First-principles data

Compound  Space group  System  Method  Average volume per atom [Å3/atom]  expt.
AuCa3N  Pm-3m  +1.2% [001] uniaxial strain  r2SCAN+SOC  22  unstrained AuCa3N (Pm-3m): volume 22.42 Å³/atom (diffraction)
rhombohedral Al4C3  -  -3% [1-100] uniaxial strain  DFT (r2SCAN)  11  unstrained Al4C3 (R-3m): volume 11.42 Å³/atom (diffraction)
C3GeSi  R-3m  -  rev-vdW-DF2  10  -
AgAuSb  P4/nmm  -  optB88-vdW  22  -
CoCu2GeSe4  I-42m  -  SevenNet-l3i5 (machine-learned potential)  22  -
Ag5CdSr  I-4m2  -  DFT (LDA)  20  -
CuMoPt2  P4/mmm  -  SevenNet-l3i5 (machine-learned potential)  15  -
CaCdAsH  P63mc  +1.5% uniaxial strain along [11-20]  MACE-MPA-0 (machine-learned potential)  21  -
Ti2Ni  I4/mmm  +1.2% biaxial strain in the (001) plane  HISS  14  unstrained Ti2Ni (Fd-3m): volume 14.94 Å³/atom (diffraction)
MoAu6Zn  P4/mmm  -  hybrid DFT (HSE06)  17  -
TaV3N4  Cmm2  -  DFT (PBEsol)  9  -
ordered Hf0.25Zr0.75VN  I4mm  -  DFT (r2SCAN)  13  -